First-principles data

At the r²SCAN level, ordered W<sub>0.5</sub>Mo<sub>0.5</sub>O<sub>3</sub> in P4mm, #99 shows a cell volume per atom of 14.1 A^3/atom.

According to GGA-PBEsol, Ti<sub>3</sub>Nb<sub>2</sub>Ru<sub>5</sub> in P2/m, #10 has an average DOS within approximately ±0.2 eV of the Fermi level of 0.678 states/eV per atom.

According to PET-OMat-S (machine-learned potential), PtNiGeSi in Pmc21 has a frequency of the lowest Γ-point optical mode (negative values denote imaginary frequencies) of 79.11 cm⁻¹.

According to r²SCAN, SnSi<sub>5</sub>Ge<sub>6</sub> in P3m1, #156 has a cell volume per atom of 22.5 A^3/atom.

At the optB88-vdW level, rock salt potassium bromide shows a cell volume per atom of 35.1 A^3/atom. As measured, it has a volume of 35.69 Å³/atom (diffraction).

At the WC level, Ag<sub>2</sub>PdSn in P3m1, #156 (remark: doubtful) shows an average DOS within approximately ±0.2 eV of the Fermi level of 0.383 states/eV per atom.

According to GGA-PBEsol, ordered Mg<sub>0.375</sub>Zn<sub>0.625</sub>S<sub>0.875</sub>Se<sub>0.125</sub> in P3m1, #156 has a cell volume per atom of 20.8 A^3/atom.

According to GGA-PBE, MgZr<sub>2</sub>O<sub>5</sub> in Cmcm, #63 has a density of 4.330 g/cm³, a nearest-neighbor distance averaged over all atoms of 2.036 Å, a unit cell dimension a of 3.998 Å, a unit-cell edge length b of 10.43 Å, a lattice constant c of 10.54 Å and an average nearest-neighbor distance at the 6-coordinate Zr site of 2.119 Å.

At the MACE-MPA-0 (machine-learned potential) level, ordered PbZr<sub>0.5</sub>Ti<sub>0.5</sub>O<sub>3</sub> in P4/mmm, #123 shows a stiffness matrix element C44 of 70.61 GPa.

At the RPBE level, a 2D form of CdF<sub>2</sub> (cadmium fluoride) (+3.2% uniaxial strain along a shortest lattice vector, other dimensions held) shows a frequency of the lowest Γ-point optical mode (negative values denote imaginary frequencies) of 212.9 cm⁻¹.

According to r²SCAN, RuSn2 in I4/mcm (at 20 GPa) has a calculated band-gap energy of 0.00 eV.

According to SevenNet-0+D3(BJ) (machine-learned potential), SrCaZr2O6 in Imm2 (at 5 GPa) has a cell volume per atom of 13.3 A^3/atom.

At the PBE0@PBE level, ordered Hg<sub>0.25</sub>Zn<sub>0.75</sub>Se<sub>0.5</sub>Te<sub>0.5</sub> in Pmm2, #25 shows a calculated minimum direct energy gap of 1.907 eV.

At the PET-OMat-S (machine-learned potential) level, CsCl-type AlCo shows a polycrystalline longitudinal sound velocity of 7.117 km s⁻¹, a shear sound speed (polycrystalline) of 4.067 km s⁻¹ and a Debye temperature derived from elastic moduli of 594.5 K. As measured, AlCo (Pm-3m) has a Debye temperature of 630 K (calorimetric, adiabatic low-temperature calorimetry).

At the GGA-PBE level, TiTaSi<sub>2</sub> in Immm, #71 (+3% biaxial strain in the (010) plane) shows a cell volume per atom of 15.7 A^3/atom.

According to GGA-PBEsol, HfVNb<sub>2</sub>N<sub>4</sub> in Pmm2, #25 (on the lattice of HfTiNb2N4) has an average DOS within approximately ±0.2 eV of the Fermi level of 0.416 states/eV per atom.

According to DFT-LDA, KTlTeCl<sub>6</sub> in P4/nmm, #129 has a configurational energy (F-43m ordering taken as zero) of 0.429 meV/atom.

At the GGA-PBE level, Zr6MnTe2 in P-62m (+3% biaxial strain in the (10-10) plane) shows an average DOS within approximately ±0.2 eV of the Fermi level of 0.819 states/eV per atom, a spin polarization near the Fermi level of -10.27 %, a highest spin magnetic moment among all atomic sites of 1.762 Bohr magnetons, an elastic strain energy of 18.31 meV/atom and an average in-plane stress (σ<sub>xx</sub> + σ<sub>yy</sub>)/2 (tensile > 0) of 4.382 GPa.

According to GGA-PBEsol, a 2D form of HfSnS<sub>2</sub>Te<sub>2</sub> (-1.5% uniaxial strain in its plane, at right angles to a shortest lattice vector) has a unit cell dimension a of 3.751 Å, a unit-cell edge length b of 6.693 Å, a nearest-neighbor distance averaged over all atoms of 2.634 Å, an out-of-plane distance between the outermost atoms of 3.316 Å, a smallest first-neighbour distance of tellurium of 2.882 Å and a longest Te–neighbour distance in the first coordination sphere of 2.957 Å.

At the GGA-PBE level, CoAgCu2 in P4/mmm (at 2.5 GPa) shows an average DOS within approximately ±0.2 eV of the Fermi level of 0.797 states/eV per atom, a spin polarization near the Fermi level of -67.27 % and a highest spin magnetic moment among all atomic sites of 1.622 Bohr magnetons.

At the Stillinger-Weber (force field) level, ordered Hg<sub>0.5</sub>Cd<sub>0.5</sub>S<sub>0.75</sub>Se<sub>0.25</sub> in P3m1, #156 shows a frequency of the lowest Γ-point optical mode (negative values denote imaginary frequencies) of 23.70 cm⁻¹.

According to MS2, CoNi<sub>2</sub>Fe in I-4m2, #119 has an average DOS within approximately ±0.2 eV of the Fermi level of 0.714 states/eV per atom, an average Fermi velocity of 3.354 10⁵ m/s, a spin polarization near the Fermi level of -59.63 % and a highest spin magnetic moment among all atomic sites of 2.814 Bohr magnetons.

At the PET-OMAD-S (machine-learned potential) level, B2 nickel monoaluminide in Pm-3m, #221 shows a shear modulus (VRH average) of 61.54 GPa, a Young's modulus (Voigt–Reuss–Hill average) of 163.1 GPa, a stiffness matrix element C11 of 187.7 GPa, a stiffness matrix element C12 of 139.6 GPa, a stiffness matrix element C44 of 113.2 GPa and a polycrystalline Poisson's ratio ν (Hill average) of 0.325. Experimentally, it has a shear modulus of 71.5 GPa (B2, 298 K), a Young's modulus of 206 GPa (B2), a C11 of 211.5 GPa (B2), a C12 of 143.2 GPa (B2), a C44 of 112.1 GPa (single crystal) and a Poisson's ratio of 0.313 (298 K).

At the GGA-PBE level, NaYSe<sub>2</sub> in R-3m, #166 (remark: without LO-TO splitting) shows a highest-frequency Γ mode without LO–TO splitting of 213 cm⁻¹.